| Compound | Space group | System | Method | Remark | Result | experimental value |
|---|---|---|---|---|---|---|
| ordered Ga0.4Al0.6P0.6Sb0.4 | R3m | - | r2SCAN+rVV10+SOC | - | calculated bandgap energy 0.0 eV | - |
| Sr2ScO3Cl | P4/nmm | - | DFT (r2SCAN) | - | lowest q = 0 optical phonon frequency ν_opt (minus sign if imaginary) 54.81 cm^-1; average electronic part of the relative permittivity 3.568; zero-frequency electronic refractive index (directional average) 1.889; birefringence (n_e − n_o) -0.010 | - |
| Zr-W-Fe compound ZrWFe2 | P4/mmm | - | EAM (force field) | - | bulk modulus 188 GPa | - |
| Cs2KAlCl6 (cesium potassium aluminum chloride) | Fm-3m | - | DFT (PBEsol) | - | polycrystalline Poisson's ratio ν (Hill average) 0.297; isotropic aggregate V_P 3.330 km/s; transverse acoustic velocity v_T in polycrystalline form 1.790 km/s; θ_D from the mean sound velocity 192.8 K | - |
| ordered NaCaAs0.5P0.5 | P-4m2 | - | DFT (r2SCAN) | - | ΔH_f -1.0 eV/atom | - |
| ordered MgSn0.5Ge0.5As2 | I-4 | - | PET-OMAD-S (machine-learned potential) | - | ΔH_f -0.2 eV/atom | - |
| CdZn4Te4S | I-4 | - | Stillinger-Weber (force field) | - | lowest q = 0 optical phonon frequency ν_opt (minus sign if imaginary) 83.84 cm^-1 | - |
| BiRhF6 (bismuth rhodium fluoride) | R-3 | - | HISS | - | calculated min. direct gap 5.316 eV | - |
| Cd5ZnTe4Se2 | Cm | - | hybrid DFT (HSE06) | - | atomic volume 32 A^3/atom | - |
| CrP | I41md | - | HSEsol | - | lowest q = 0 optical phonon frequency ν_opt (minus sign if imaginary) 174.8 cm^-1 | - |
| SrCa2P2 | P-3m1 | - | hybrid DFT (HSE06) | - | atomic volume 29 A^3/atom | - |
| BaCu2HfTe4 (barium copper hafnium telluride) | I222 | - | DFT (r2SCAN) | without LO-TO splitting | highest-frequency Γ mode without LO–TO splitting 238 cm^-1 | - |
| AcCuOTe | P4/nmm | +1% (001) biaxial strain | TM | - | energy difference ΔE with respect to the unstrained lattice 1.356 meV per atom; average in-plane stress (tensile positive) 1.071 GPa | - |
| Mo2P3 | P-6m2 | +0.75% biaxial strain in the (0001) plane | DFT (r2SCAN) | - | lowest q = 0 optical phonon frequency ν_opt (minus sign if imaginary) 145.0 cm^-1 | - |
| CsCl-type rhodium aluminide | - | under uniaxial strain of -1% in the [110] direction | hybrid DFT (HSE06) | - | electronic density of states near the Fermi level (within about 0.2 eV) 0.172 states/eV per atom; average Fermi velocity 7.988 10⁵ m/s; energy difference ΔE with respect to the unstrained lattice 1.204 meV per atom; uniaxial stress σ (positive in tension) -3.079 GPa | - |
| ScIr3Al2 | P4/mmm | - | vdW-DF-C09 | - | atomic volume 14 A^3/atom | - |
| Ba-Ir-Ni compound BaIr2Ni | R3m | - | HISS | - | electronic density of states near the Fermi level (within about 0.2 eV) 0.465 states/eV per atom; average Fermi velocity 1.193 10⁵ m/s | - |
| Ba4SbAs | P4/mmm | - | DFT (PBEsol) | - | elastic stiffness c33 49.58 GPa; elastic stiffness c44 6.34 GPa; orientationally averaged unscreened plasma frequency 2.349 eV; free-carrier plasma energy in the ab plane 2.339 eV; c-axis unscreened plasma energy 2.370 eV; ρ × λ (directional average) 33.23 10⁻¹⁶ Ω m² | - |
| Al3N2P | Imm2 | -0.8% (001) biaxial strain | DFT (r2SCAN) | - | atomic volume 13 A^3/atom | - |
| KBrF2 | P6_3/mmc | - | rMGGAC | - | CBM effective mass 1.15 m_e | - |
| KO3 (potassium ozonide) | P2_1 | - | MACE-MPA-0 (machine-learned potential) | doubtful: it relaxed to a cell whose proportions differ from the given one's by over 8%; without LO-TO splitting | highest-frequency Γ mode without LO–TO splitting 977 cm^-1 | - |
| Mg5InSi (magnesium indium silicide) | P4/mmm | - | SevenNet-0 (machine-learned potential) | - | lowest q = 0 optical phonon frequency ν_opt (minus sign if imaginary) 71.01 cm^-1 | - |
| InGaAlN3 (indium gallium aluminum nitride) | Cm | (010) in-plane biaxial strain of +1.6%, no out-of-plane cell relaxation | hybrid DFT (HSE06) | - | calculated min. direct gap 2.178 eV | - |
| Mo-W-Al compound Mo4W3Al | Pmmm | - | hybrid DFT (HSE06) | - | ΔH_f 0.0 eV/atom | - |
| ordered In0.25Ga0.25Al0.5P | Amm2 | - | HSEsol | - | calculated bandgap energy 2.0 eV | - |
| HfVSnS6 (hafnium vanadium tin sulfide) | R3 | - | rVV10 | - | ΔH_f -1.0 eV/atom | - |
| CdZn4S3Te2 | R3m | - | DFT (PBEsol) | - | θ_D from the mean sound velocity 254.9 K | - |
| Ba2RuBO6 | Fm-3m | - | DFT (PBEsol) | not the ground state; doubtful; without LO-TO splitting | highest-frequency Γ mode without LO–TO splitting 611 cm^-1 | - |
| C6H4ClNO2 | P1 | external pressure of 4 GPa | r2SCAN+D3(BJ) | - | maximum first-shell bond length around nitrogen 1.337 angstrom; change in cell volume -15.39 % | - |
| MoFe2Si (molybdenum iron silicide) | I4/mmm | - | PBEsol+DMFT | - | largest long-lived d-shell local moment in the paramagnetic state 0.917 μ_B; max. instantaneous d moment 1.853 μ_B; effective mass enhancement 2.529 | - |
| Hg3Te2Cl2 | I2_13 | - | PET-MAD-S 1.6 (machine-learned potential) | - | atomic volume 30 A^3/atom | volume = 29.01 Å³/atom (diffraction) |
| RuSi2 | I4/mcm | on the lattice of CoSi2 | r2SCAN+rVV10 | - | electronic density of states near the Fermi level (within about 0.2 eV) 0.562 states/eV per atom | - |